Computed values

Formula; Symmetry; Case; expt.; Theory; Remark; Result
Zn2CdGa2GeO8; Cm, No. 8; -0.5% strain applied along the [010] axis; -; DFT (PBE); -; "lattice constant a 17.72 Å; unit cell dimension b 3.183 Å; lattice parameter c 5.821 Å; ρ 5.917 g/cm^3; average nearest-neighbour interatomic distance 1.970 Å; minimum first-shell distance around Ga 1.864 Å"
BaGaGeH; P3m1, No. 156; (11-20) biaxial strain, ε = +1.5%; unstrained BaGaGeH (P3m1): a = 4.334, c = 5.189 Å (diffraction); DFT (PBE); -; "lattice constant a 4.417 Å; lattice parameter c 5.308 Å; ρ 5.252 g/cm^3; ε⊥ (normal to the (11-20) plane) -0.578 %"
shandite Co3InSnS2; -; -; a = 5.319 Å (rhombohedral); DFT (PBE); -; "lattice constant a 5.304 Å; lattice parameter c 13.63 Å; ρ 7.120 g/cm^3; average nearest-neighbour interatomic distance 2.317 Å; minimum first-shell distance around Sn 2.652 Å; longest Sn–neighbour distance in the first coordination sphere 2.652 Å"
InGaO3; I4/mcm, No. 140; at 7.5 GPa; -; DFT (PBEsol); -; "lattice constant a 5.325 Å; lattice parameter c 7.314 Å; ρ 7.449 g/cm^3; average nearest-neighbour interatomic distance 1.969 Å; minimum first-shell distance around In 2.219 Å; longest In–neighbour distance in the first coordination sphere 2.219 Å"
molybdenum; -; -; a = 3.147 Å (bcc, 293 K), density 10.2 g/cm³ (bcc, 298 K); DFT-LDA; -; "lattice constant a 3.115 Å; ρ 10.54 g/cm^3; average nearest-neighbour interatomic distance 2.698 Å; minimum Mo–neighbor distance d_min 2.698 Å"
Li2PdIn; F-43m, No. 216; -2% strain applied along the [111] axis; -; DFT (PBE); -; "lattice constant a 6.386 Å; ρ 5.998 g/cm^3; average nearest-neighbour interatomic distance 2.708 Å; minimum first-shell distance around Pd 2.701 Å; longest Pd–neighbour distance in the first coordination sphere 2.786 Å; ⟨ε⊥⟩ 0.478 %"
Zr8Mo4CN3; P-3m1, No. 164; -; -; r2SCAN meta-GGA; -; "lattice constant a 3.185 Å; lattice parameter c 29.29 Å; ρ 7.537 g/cm^3; average nearest-neighbour interatomic distance 2.448 Å; minimum first-shell distance around Zr 2.278 Å; longest Zr–neighbour distance in the first coordination sphere 2.289 Å"
TiIrO4; P2_1/c, No. 14; -1.5% strain applied along the [001] axis; -; DFT (PBEsol); -; "lattice constant a 5.490 Å; unit cell dimension b 4.666 Å; lattice parameter c 5.375 Å; ρ 8.030 g/cm^3; average nearest-neighbour interatomic distance 1.940 Å; minimum first-shell distance around O 1.934 Å"
CdMnAsCl; R3m, No. 160; -; -; DFT (PBE); not the ground state; "lattice constant a 4.256 Å; lattice parameter c 21.16 Å; ρ 4.168 g/cm^3; average nearest-neighbour interatomic distance 2.539 Å; minimum first-shell distance around Mn 2.507 Å; longest Mn–neighbour distance in the first coordination sphere 2.564 Å"
TiWO5; Pmn2_1, No. 31; (001) biaxial strain, ε = +2.4%; -; r2SCAN meta-GGA; -; "lattice constant a 3.883 Å; unit cell dimension b 3.966 Å; lattice parameter c 12.35 Å; ρ 5.443 g/cm^3; average nearest-neighbour interatomic distance 1.804 Å; minimum first-shell distance around O 1.687 Å"
Ru2Ni2Cd3B2; P4/mmm; -; -; DFT (PBE); -; "lattice constant a 9.066 Å; lattice parameter c 2.904 Å"
MoW5; Cmmm; at 3 GPa; -; DFT (PBEsol); -; "lattice constant a 3.144 Å; unit cell dimension b 4.456 Å; lattice parameter c 13.29 Å; ρ 18.10 g/cm^3; average nearest-neighbour interatomic distance 2.714 Å; average distance from the Mo site to its 8 nearest neighbors 2.718 Å"
Sn3GeTe4; R3m; -; -; DFT (PBEsol); -; "lattice constant a 8.760 Å; lattice parameter c 10.83 Å; ρ 6.503 g/cm^3; average nearest-neighbour interatomic distance 2.959 Å; minimum first-shell distance around Te 2.864 Å; longest Te–neighbour distance in the first coordination sphere 3.365 Å"
Ag2Cd; I4/mmm; -1.5% biaxial strain in the (001) plane; -; DFT (PBEsol); -; "lattice constant a 3.335 Å; lattice parameter c 9.447 Å; ρ 10.37 g/cm^3; average nearest-neighbour interatomic distance 2.825 Å; minimum first-shell distance around Cd 2.846 Å; longest Cd–neighbour distance in the first coordination sphere 3.335 Å"
SnSi4C3Ge2; R3m, No. 160; at 4 GPa; -; DFT-LDA; -; "lattice constant a 3.411 Å; lattice parameter c 43.33 Å; ρ 4.706 g/cm^3; average nearest-neighbour interatomic distance 2.000 Å; minimum first-shell distance around Si 1.847 Å; longest Si–neighbour distance in the first coordination sphere 2.297 Å"
Hf4CoCu; C2/m, No. 12; +0.75% strain applied along the [010] axis; -; DFT (PBE); -; "lattice constant a 11.22 Å; unit cell dimension b 3.204 Å; lattice parameter c 6.380 Å; ρ 12.64 g/cm^3; average nearest-neighbour interatomic distance 2.783 Å; minimum first-shell distance around Cu 2.812 Å"
IrCuAl6; P-6m2, No. 187; at 5 GPa; -; r2SCAN meta-GGA; -; "lattice constant a 4.245 Å; lattice parameter c 7.522 Å; ρ 5.907 g/cm^3; average nearest-neighbour interatomic distance 2.458 Å; minimum first-shell distance around Al 2.451 Å; longest Al–neighbour distance in the first coordination sphere 2.779 Å"
Pd3Cu3Sn2; R-3m, No. 166; at 16 GPa; -; r2SCAN meta-GGA; -; "lattice constant a 4.253 Å; lattice parameter c 21.18 Å; ρ 11.22 g/cm^3; average nearest-neighbour interatomic distance 2.569 Å; minimum first-shell distance around Pd 2.584 Å; longest Pd–neighbour distance in the first coordination sphere 3.013 Å"
orthorhombic platinum monosilicide; -; at 3 GPa; "PtSi (orthorhombic, Pnma) at ambient pressure: density 12.4 g/cm³ (298 K); PtSi (Pnma): a = 5.595, b = 3.603, c = 5.932 Å (diffraction, on the paper's own axes)"; DFT (PBEsol); -; "lattice constant a 5.556 Å; unit cell dimension b 3.588 Å; lattice parameter c 5.888 Å; ρ 12.63 g/cm^3; average nearest-neighbour interatomic distance 2.417 Å; minimum first-shell distance around Si 2.417 Å"
HfZrGe4Si2O16; C2/m, No. 12; (001) biaxial strain, ε = -1.5%; -; DFT (PBEsol); -; "lattice constant a 8.762 Å; unit cell dimension b 5.762 Å; lattice parameter c 10.14 Å; ρ 6.256 g/cm^3; average nearest-neighbour interatomic distance 1.865 Å; minimum first-shell distance around Ge 1.875 Å"
Cs2O6IBr; Cm, No. 8; (001) biaxial strain, ε = -3%; -; DFT (PBEsol); -; "lattice constant a 6.346 Å; unit cell dimension b 6.262 Å; lattice parameter c 9.587 Å; ρ 4.957 g/cm^3; average nearest-neighbour interatomic distance 2.029 Å; minimum first-shell distance around O 1.678 Å"
MnPt3O8; C2/m, No. 12; (001) biaxial strain, ε = +1.5%; -; DFT (PBE); -; "lattice constant a 9.083 Å; unit cell dimension b 6.321 Å; lattice parameter c 4.519 Å; ρ 9.832 g/cm^3; average nearest-neighbour interatomic distance 1.970 Å; minimum first-shell distance around Pt 2.008 Å"
Co4GeTi; P-6m2, No. 187; -; -; DFT (PBE); -; "lattice constant a 4.049 Å; lattice parameter c 4.984 Å; ρ 8.360 g/cm^3; average nearest-neighbour interatomic distance 2.387 Å; minimum first-shell distance around Ge 2.338 Å; longest Ge–neighbour distance in the first coordination sphere 2.648 Å"
HfZr3Ti2N6; Amm2, No. 38; (001) biaxial strain, ε = -3%; -; r2SCAN meta-GGA; -; "lattice constant a 4.350 Å; unit cell dimension b 4.349 Å; lattice parameter c 13.68 Å; ρ 8.112 g/cm^3; average nearest-neighbour interatomic distance 2.167 Å; minimum first-shell distance around N 2.131 Å"
B2 platinum manganese; -; -; -; DFT (PBEsol); not the ground state; "lattice constant a 3.082 Å; ρ 14.18 g/cm^3; average nearest-neighbour interatomic distance 2.669 Å"
PtNi6; R-3m, No. 166; ferromagnetic configuration; -; DFT (PBE); -; "lattice constant a 2.584 Å; lattice parameter c 42.99 Å; ρ 10.97 g/cm^3; average nearest-neighbour interatomic distance 2.489 Å"
Mo2S3Te; P-6m2; -1% biaxial strain in the (0001) plane; -; PBE+D3(BJ); -; "lattice constant a 3.195 Å; lattice parameter c 25.09 Å; ρ 6.224 g/cm^3; average nearest-neighbour interatomic distance 2.480 Å; minimum first-shell distance around S 2.409 Å; longest S–neighbour distance in the first coordination sphere 2.411 Å"
BeHg2Zn; P2_1, No. 4; -1.5% strain applied along the [001] axis; -; DFT (PBEsol); -; "lattice constant a 4.723 Å; unit cell dimension b 4.828 Å; lattice parameter c 6.268 Å; ρ 11.21 g/cm^3; average nearest-neighbour interatomic distance 2.433 Å; minimum first-shell distance around Be 2.363 Å"
NiAl3; R-3m; +1.5% biaxial strain in the (0001) plane; unstrained NiAl3 (ε, Pnma): density 3.95 g/cm³; DFT (PBEsol); -; "lattice constant a 2.858 Å; lattice parameter c 24.52 Å; ρ 4.008 g/cm^3; average nearest-neighbour interatomic distance 2.537 Å; minimum first-shell distance around Al 2.442 Å; longest Al–neighbour distance in the first coordination sphere 2.858 Å"
Si3Ge2Sn; P3m1, No. 156; -; -; DFT (PBEsol); -; "lattice constant a 4.016 Å; lattice parameter c 9.905 Å; ρ 4.180 g/cm^3; average nearest-neighbour interatomic distance 2.427 Å; minimum first-shell distance around Ge 2.439 Å; longest Ge–neighbour distance in the first coordination sphere 2.546 Å"
Co7Ge2Si2; P3m1, No. 156; -; -; DFT-LDA; -; "lattice constant a 3.824 Å; lattice parameter c 9.637 Å; ρ 8.355 g/cm^3; average nearest-neighbour interatomic distance 2.261 Å; minimum first-shell distance around Si 2.215 Å; longest Si–neighbour distance in the first coordination sphere 2.554 Å"
ordered Ge0.5Si0.5O2; P2_1, No. 4; -; -; DFT (PBEsol); -; "lattice constant a 4.999 Å; unit cell dimension b 5.038 Å; lattice parameter c 7.036 Å; ρ 3.087 g/cm^3; average nearest-neighbour interatomic distance 1.665 Å; β (conventional cell) 90.21 deg"